Computed values

At the GAM level, K2NaOBr (space group P4/mmm) (remark: without LO-TO splitting) shows a maximum zone-center phonon frequency (no LO-TO splitting) of 383 cm^-1.
At the rev-vdW-DF2 level, CdSnSSe (space group P-6m2) shows a polycrystalline shear modulus in the Voigt-Reuss-Hill approximation of 14.44 GPa, a Young's modulus E in the Hill approximation of 40.02 GPa, a C11 of 79.17 GPa, a C12 of 45.40 GPa, a C13 of 41.39 GPa and a C33 of 114.8 GPa.
According to MACE-MPA-0 (machine-learned potential), MgZn3S2Se2 (space group R3m) (remark: without LO-TO splitting) has a maximum zone-center phonon frequency (no LO-TO splitting) of 295 cm^-1.
According to rigid-ion Morse (force field), davemaoite (monocalcium silicate) (space group Pm-3m) (biaxially strained by +4.5% in the (110) plane) has a cell volume per atom of 10.3 Å³ per atom. Measurements on unstrained CaSiO3 (P-1) find a volume of 13.26 Å³/atom (diffraction).
According to PBEsol, Zr2NiP (zirconium nickel phosphide) (space group Amm2) (remark: without LO-TO splitting) has a maximum zone-center phonon frequency (no LO-TO splitting) of 371 cm^-1.
According to SevenNet-0 (machine-learned potential), PdNiGeSi (space group Pmc21) (remark: doubtful: it relaxed to a cell whose proportions differ from the given one's by over 8%) has a K_0 of 140 GPa.
According to PBEsol, Na2TlPSe4 (space group I-42m) has a cell volume per atom of 27.2 Å³ per atom.
According to LC-ωPBE, MgZnSe2 (magnesium zinc selenide) (space group P-4m2) (under 2 GPa pressure) has a calculated direct gap E_g,dir of 7.675 eV.
According to HSE06, Cd2BiSbO6 (space group R-3) has a cell volume per atom of 13.7 Å³ per atom.
According to HSE06, intermetallic AgCdBi (space group C2/m) has a lowest ω_opt(Γ) (< 0 if imaginary) of 28.12 cm^-1.
At the r2SCAN+D3(BJ) level, In3Se2S2 (space group C2/m) (biaxially strained by -4.5% in the (001) plane) shows a cell volume per atom of 22.2 Å³ per atom.
According to r²SCAN, Na4GaCl5 (sodium gallium chloride) (space group C2/m) has an average ε_∞ of 2.878 and a long-wavelength index of refraction (isotropic average) of 1.696.
According to PET-MAD-S 1.6 (machine-learned potential), Th2N2BrCl (space group P4mm) has a cell volume per atom of 20.6 Å³ per atom.
According to r²SCAN, Mg4ZnSSeTe3 (space group Cm) has an enthalpy of formation of -1.09 eV per atom.
At the r²SCAN level, InTiF5 (indium titanium fluoride) (space group Imm2) shows an average ε_∞ of 2.938 and a long-wavelength index of refraction (isotropic average) of 1.714.
According to rVV10, SiTe2 (space group Ibam) (-0.75% biaxial strain in the (001) plane) has an energy relative to the unstrained structure of 0.372 meV per atom and a mean biaxial stress (tension positive) of -0.249 GPa.